compound & space group & case & method & result & experiment \\
\hline
reidite (ZrSiO4) & I41/a & neutral Zr vacancy, 24-atom cell & DFT (PBE) & total spin magnetic moment of the cell 4 Bohr magnetons; maximum site-projected spin moment 0.345 Bohr magnetons & - \\
MgCdZn3S5 & R3m & - & revPBE+D3(BJ) & directionally averaged hole effective mass (harmonic mean) 0.600 m_0 & - \\
ScTaInC & P-6m2 & neutral In vacancy (next to 6 In and 6 Ta), 32-atom cell, from the pure elements & DFT (PBE) & energy of formation 2.83 eV & - \\
SiGe2N4 & Fd-3m & - & DFT (PBEsol) & volume 9.4 Å^3/atom & - \\
AlAs$_{2}$Ga$_{2}$P & I$\bar{4}$m2 & (100)-oriented surface, 5.9 Å thick film & HSE06@PBE & calculated bandgap energy 0.86 eV & - \\
ordered Ge$_{0.75}$Si$_{0.25}$ & C2/m & (100)-oriented surface, H-terminated 6.5 Å slab & HSE06@PBE & E$_{vac}$ − E$_{VBM}$ 4.97 eV & - \\
ordered Sn$_{0.5}$Si$_{0.5}$C & P$\bar{4}$m2 & point defect N$_{C}$, 6.25% N doping & BLYP & calculated widest DOS gap near the Fermi level E$_{F}$ 1.039 eV; calculated HOMO-LUMO gap 0.000 eV & - \\
GeTiW & P$\bar{6}$2m & - & PET-OMat-S (machine-learned potential) & bulk modulus B$_{0}$ 185 GPa & - \\
Ba$_{3}$O$_{9}$SnZr$_{2}$ & P$\bar{3}$m1 & - & MACE-MPA-0 (machine-learned potential) & formation enthalpy -3.04 eV/atom & - \\
CoFe & Cmmm & - & DFT (PBEsol) & DOS near E$_{F}$ (about ±0.2 eV) 0.856 states/eV per atom; electron spin polarization in an energy window around E$_{F}$ -63.66 %; maximum site-projected spin moment 2.598 Bohr magnetons & CoFe (ordered CsCl type, Pm-3m): ordered moment = 3.05 μB (for Fe, approximate) \\
WSeTe & P63mc & sheet, 3 layers & PBE+D3(BJ) & cleavage energy 0.70 J/m² & - \\
Bi$_{2}$Sb$_{4}$Te$_{9}$ & C2/m & two-dimensional crystal, layer count 1 & DFT (LDA) & calculated bandgap energy 0.76 eV & - \\
ordered Ga$_{0.4}$Al$_{0.6}$As$_{0.8}$Sb$_{0.2}$ & R3m & (11$\bar{2}$0)-oriented surface, 6.2 Å thick film & DFT (PBE) & mean distance to the closest neighbouring atom 2.498 Å; film thickness measured between the outermost atomic centers 4.998 Å; minimum nearest-neighbour distance 2.452 Å & - \\
Cd$_{3}$S$_{4}$Se$_{2}$Zn$_{3}$ & P3m1 & - & SevenNet-0 (machine-learned potential) & elastic stiffness c44 15.74 GPa & - \\
CaCuP & P6$_{3}$/mmc & (11$\bar{2}$0)-oriented surface, 6.0 Å thick film & DFT (r2SCAN) & mean distance to the closest neighbouring atom 2.448 Å; film thickness measured between the outermost atomic centers 4.182 Å; minimum nearest-neighbour distance 2.221 Å & - \\
C$_{2}$SiTi & P3m1 & point defect In$_{Si}$ (site 2 of 3), sublattice concentration 1/9 & SevenNet-l3i5 (machine-learned potential) & substitution energy E$_{sub}$ 2.80 eV & - \\
lonsdaleite (carbon) & - & (10$\bar{1}$1)-oriented surface, H-terminated 4.8 Å slab & DFT (r2SCAN) & conduction band minimum below the vacuum level 0.47 eV & - \\
Al$_{2}$C$_{2}$Ti$_{3}$Y$_{3}$ & Cmm2 & point defect In$_{Al}$ (12-fold site), sublattice concentration 1/6 & DFT (r2SCAN) & substitution energy E$_{sub}$ -0.34 eV & - \\
Se$_{4}$SnTi & P3m1 & neutral point defect Se$_{Ti}$, 24 atoms per supercell, pure elements as reference & SevenNet-l3i5+D3(BJ) (machine-learned potential) & energy of formation 3.67 eV & - \\
ordered Al$_{0.25}$Ga$_{0.75}$N & Cm & - & DFT (r2SCAN) & calculated bandgap energy 3.05 eV & Al0.25Ga0.75N (alloy): optical gap = 4.2 eV (film, nanostructure, 10 K, approximate absorption edge, waveguide layer in GaN quantum dot heterostructure, photoluminescence excitation) \\
GeSe$_{4}$Tl$_{2}$Zn & I$\bar{4}$2m & (100)-oriented surface, 11.9 Å thick film & DFT (PBEsol) & E$_{vac}$ − E$_{VBM}$ 5.54 eV & - \\
Sn2Ge6TeSSe6 & Cm & - & hybrid DFT (HSE06) & calculated bandgap energy 1.23 eV & - \\
aluminum monoxycarbide (Al$_{2}$CO) & P$\bar{6}$m2 & (11$\bar{2}$0)-oriented surface, 6.9 Å thick film & r²SCAN+rVV10 & E$_{vac}$ − E$_{VBM}$ 5.45 eV & - \\
Heusler Au$_{2}$InLu & - & - & DFT (PBE) & lattice constant a 6.931 Å & a = 6.822 Å \\